formula, space group, experiment, method, result
bismuth cadmium aluminum telluride Bi2Cd3Al2Te3, R3m, -, HSE06, theoretical least direct gap 0.67 eV; theoretical band gap with spin-orbit coupling 0.12 eV
barium lanthanum scandium oxide BaLa2Sc2O7, I4/mmm, -, HSE06, theoretical least direct gap 5.05 eV; theoretical band gap with spin-orbit coupling 4.91 eV
K2MgMoO2(AsO4)2, P1, -, HSE06, theoretical least direct gap 3.94 eV
SnCu2SeS2, Cmc2_1, -, HSE06, theoretical least direct gap 0.59 eV; theoretical band gap with spin-orbit coupling 0.59 eV
lithium vanadium oxide Li6V2O7, C2/c, -, HSE06, theoretical least direct gap 2.57 eV
zirconium triselenide (ZrSe3), P2_1/m, -, HSE06, theoretical least direct gap 0.99 eV
AgCuHgSnTe4, I-4, -, HSE06, theoretical least direct gap 0.29 eV; theoretical band gap with spin-orbit coupling 0.00 eV
magnesium indium tin arsenide MgIn2SnAs4, I-42m, -, r2SCAN+rVV10, theoretical least direct gap 0.64 eV
CdP2, Pna21, "density 4.19 g/cm³ (α, single crystal, directly measured density); CdP2 (P43212): band gap 2.02 eV (single crystal, 293 K), band gap 2.06 eV (single crystal, 300 K)", HSE06+D3, theoretical least direct gap 2.50 eV; theoretical band gap with spin-orbit coupling 2.11 eV; density 4.30 g/cm³; energy above competing phases -17 meV/atom
BiZrO4, P-1, -, HSE06, theoretical least direct gap 2.26 eV
Bi3AsTe6, R3m, -, HSE06+D3, theoretical least direct gap 0.45 eV; theoretical band gap with spin-orbit coupling 0.00 eV; density 7.95 g/cm³; energy above competing phases 19 meV/atom
lanthanum nickel oxide La2Ni2O5, C2/c, -, r2SCAN+U, theoretical least direct gap 2.44 eV
tin sulfide Sn3S4, C2/m, -, HSE06, theoretical least direct gap 0.74 eV
Ba3Bi2O8, R-3m, -, HSE06, theoretical least direct gap 2.93 eV; theoretical band gap with spin-orbit coupling 2.94 eV
GeBr2F2, C2/c, -, HSE06, theoretical least direct gap 4.86 eV; theoretical band gap with spin-orbit coupling 4.74 eV
AgAlGeSe4, I-4, AgAlGeSe4 (phase not stated): optical gap 2.02 eV (298 K), HSE06, theoretical least direct gap 2.51 eV; theoretical band gap with spin-orbit coupling 2.38 eV
MgTl2SiTe4, I-42m, -, r²SCAN, theoretical least direct gap 1.01 eV
thallium silver oxide TlAgO2, R-3m, -, HSE06, theoretical least direct gap 0.80 eV; theoretical band gap with spin-orbit coupling 0.35 eV; density 8.82 g/cm³; energy above competing phases -15 meV/atom
magnesium niobate (MgNb2O6), C2/m, "MgNb2O6 (Pbcn): optical gap 4.2 eV (single crystal, 15 K, optical absorption edge)", HSE06, theoretical least direct gap 5.50 eV
Sr3InB3O9, R-3, -, HSE06, theoretical least direct gap 5.73 eV; theoretical band gap with spin-orbit coupling 5.60 eV; density 4.63 g/cm³; energy above competing phases -4 meV/atom
Ba8CdSn7O16, Cm, -, r2SCANh, theoretical least direct gap 2.08 eV; theoretical band gap with spin-orbit coupling 1.76 eV; density 5.91 g/cm³; energy above competing phases 139 meV/atom
CuAg2AsS4, I-4, -, HSE06, theoretical least direct gap 1.34 eV; theoretical band gap with spin-orbit coupling 1.33 eV
Ca2PbI6, R-3m, -, HSE06, theoretical least direct gap 3.33 eV
SnBiO2Cl, Cmcm, -, HSE06, theoretical least direct gap 2.30 eV